1. LaYO2Se in I4mm, No. 107: r²SCAN0 computed band-gap energy 4.34 eV
2. Cd3HgSn4S4 in Cm, No. 8, uniaxially strained by +2% along [001]: PBEsol computed band-gap energy 0.00 eV
3. orthorhombic silver aluminum oxide, uniaxial ε_[001] = +4.5%, ε⊥ = 0: SCAN0 computed band-gap energy 3.32 eV [observed: unstrained AgAlO2 (Pna21): band gap 2.83 eV]
4. KRhTe2 in P-3m1, No. 164: HSE06 computed band-gap energy 0.97 eV
5. TaMo8 in I4/mmm, No. 139: HSE06 computed band-gap energy 0.00 eV
6. ZrNi2Si2 in I4/mmm, -1.2% biaxial strain in the (001) plane: PBEsol computed band-gap energy 0.00 eV
7. Ag2CdSiSe4 in I-42m, No. 121, uniaxially strained by -0.5% along [001]: rMS-RPBEl computed band-gap energy 0.61 eV
8. AlVO4 in F-43m, +2% biaxial strain in the (001) plane: DD-RSH-CAM computed band-gap energy 8.07 eV
9. ReTiMo2Te8 in Pmm2, No. 25: HSE06 computed band-gap energy 0.00 eV
10. InGa2TeSe2 in P3m1, No. 156, +3.6% equibiaxial strain in (0001), other strain components zero: HSE06+D3(BJ) computed band-gap energy 0.39 eV
11. SnSSe in P21/m, No. 11: GW (G₀W₀@HSE06) computed band-gap energy 1.80 eV [observed: SnSSe (alloy, P-3m1): band gap 1.59 eV (nanostructure, diffuse reflectance)]
12. ZrZnGa in F-43m, No. 216, cell parameters taken from ZrCuGa: r2SCAN computed band-gap energy 0.00 eV
13. monoclinic lutetia: HSE06 computed band-gap energy 5.69 eV [observed: Lu2O3 (Ia-3): band gap 5.5 eV]
14. Ca2Hf3O8 in C2/m, +2.25% shear strain between [100] and [010]: HSE06 computed band-gap energy 5.82 eV
15. L10 MnPd in P4/mmm, -2.25% uniaxial strain along [110], other dimensions held: TM computed band-gap energy 0.00 eV
16. AgIn2PSe2 in I-4m2, No. 119, (001) biaxial strain, ε = +0.5%: HSE06 computed band-gap energy 0.84 eV